{"formula": "CuPb2As3", "sg": "Cc", "case": "+3% biaxial strain in the (010) plane, other dimensions held", "xc": "r2SCAN", "remark": "without LO-TO splitting", "maximum zone-center phonon frequency (no LO-TO splitting) [1/cm]": 203}
{"formula": "NbV7Ru4", "sg": "Cm", "xc": "MACE-MPA-0 (machine-learned potential)", "ΔE_f [eV/atom]": -0.28}
{"formula": "normal spinel magnesium aluminate", "case": "-3% uniaxial strain along [111]", "xc": "HSEsol", "computed energy band gap [eV]": 7.07}
{"formula": "WRu2Zn", "sg": "P4/mmm", "xc": "PBEsol", "elastic modulus C13 [GPa]": 197.1, "elastic modulus C33 [GPa]": 341.7, "elastic modulus C44 [GPa]": 120.6, "unscreened plasma energy averaged over polarisation directions [eV]": 4.525, "ω_p (basal plane) [eV]": 5.383, "Drude plasma energy ħω_p along the c axis [eV]": 1.864}
{"formula": "RbBaHgSb", "sg": "F-43m", "xc": "vdW-DF3-opt2", "electron effective mass [m₀]": 0.19}
{"formula": "hexagonal close-packed strontium", "xc": "r²SCAN-L", "cell volume per atom [Å3/atom]": 55.4, "measured": "Sr (Fm-3m): volume = 56.32 Å³/atom (diffraction)"}
{"formula": "Si5C3Ge2", "sg": "I-4m2", "xc": "r2SCAN", "incompressibility [GPa]": 145}
{"formula": "K4IClBr2", "sg": "I-4", "xc": "PBEsol", "ΔE_f [eV/atom]": -1.72}
{"formula": "CaScCu2Ge2", "sg": "P-3m1", "xc": "vdW-DF3-opt2", "ΔE_f [eV/atom]": -0.61}
{"formula": "Ga3AlPAs3", "sg": "Pmm2", "xc": "PET-OMAD-S (machine-learned potential)", "lowest zone-center optical phonon frequency (negative if imaginary) [1/cm]": 64.14}
{"formula": "NbMo7", "sg": "Cmmm", "xc": "HISS", "cell volume per atom [Å3/atom]": 15.6}
{"formula": "Zr2AlN", "sg": "R-3m", "xc": "SevenNet-0 (machine-learned potential)", "cell volume per atom [Å3/atom]": 16.7}
{"formula": "LaIrAl5", "sg": "P4/mmm", "xc": "PBEsol", "elastic modulus C33 [GPa]": 197.6, "elastic modulus C44 [GPa]": 67.52, "ν (Hill average)": 0.218, "longitudinal acoustic velocity (polycrystalline average) [km s⁻¹]": 5.697, "polycrystalline shear wave velocity [km s⁻¹]": 3.420, "elastic Debye temperature θ_D [K]": 421.8}
{"formula": "Ge5Se4Te", "sg": "I4/mmm", "xc": "BEEF-vdW", "remark": "doubtful: it includes the strain energy of another functional's geometry", "ΔE_f [eV/atom]": -0.14}
{"formula": "In4GaP3Bi2", "sg": "Imm2", "xc": "TASK", "computed energy band gap [eV]": 0.00}
{"formula": "NaAgSe", "sg": "Cmme", "xc": "TM", "remark": "doubtful: it relaxed to a cell whose proportions differ from the given one's by over 8%", "electron effective mass [m₀]": 0.37}